Computed values

Au2Al3 in R-3m; r²SCAN; cell volume per atom: 19 Å³/atom
Sc3CrN in P-1; GGA-PBEsol; cell volume per atom: 17 Å³/atom
KNa2Sc2TiSe6 in C2/m; r²SCAN; cell volume per atom: 24 Å³/atom
Cl6 Rb2 Sb1 in P4/mmm, no. 123; HSEsol; cell volume per atom: 30 Å³/atom [measured: Cl6 Rb2 Sb1 (Fm-3m): volume 28.96 Å³/atom (293 K, diffraction)]
Li4Ga3AlGe4 in P63mc; r²SCAN; cell volume per atom: 17 Å³/atom
As1 Nb1 O3 in P-1, no. 2; r2SCAN+rVV10; cell volume per atom: 14 Å³/atom
Hf1 Ni1 S3 in P-31c, no. 163; r2SCAN+rVV10; cell volume per atom: 19 Å³/atom
Br7 Mo1 Tc1 in P-1, no. 2; r2SCAN+rVV10; cell volume per atom: 27 Å³/atom
NbCO4 in P21/c; r2SCAN+rVV10; cell volume per atom: 13 Å³/atom
SrCu2RhN3 in Pmm2; r²SCAN; cell volume per atom: 19 Å³/atom
Co2Ni6Cu2H5 in P-3m1; r²SCAN; cell volume per atom: 8 Å³/atom
Mo4 Si1 in P-4m2, no. 115; r²SCAN; cell volume per atom: 15 Å³/atom
Co1 Te5 Zn3 in P3, no. 143; r2SCAN+rVV10; cell volume per atom: 26 Å³/atom
FeOsO4 in P2/c; r2SCAN+U; cell volume per atom: 11 Å³/atom
Co4GeSi in Pbam; GGA-PBEsol; cell volume per atom: 11 Å³/atom
Al1 O5 Ru1 V1 in P21/c, no. 14; r2SCAN+U; cell volume per atom: 10 Å³/atom
As1 Sb1 Sn1 Te1 Zn2 in P3m1, no. 156; r2SCAN+rVV10; cell volume per atom: 28 Å³/atom
Mo1 O2 Sc1 in P2/c, no. 13; r²SCAN; cell volume per atom: 13 Å³/atom
Al1 Be4 Mn1 in P63mc, no. 186; r²SCAN; cell volume per atom: 10 Å³/atom
Cu1 Mg4 O10 V2 in P1, no. 1; HSE; cell volume per atom: 11 Å³/atom
Bi1 O5 Sc1 Sn1 in C2/c, no. 15; r2SCAN+rVV10; cell volume per atom: 13 Å³/atom
Ca3 N3 Ti1 in Cmcm, no. 63; r²SCAN; cell volume per atom: 16 Å³/atom
YBiIn2O6 in R3; r2SCAN+rVV10; cell volume per atom: 14 Å³/atom
Ag3 Hf1 O5 Rh1 in P-1, no. 2; r2SCAN+rVV10; cell volume per atom: 13 Å³/atom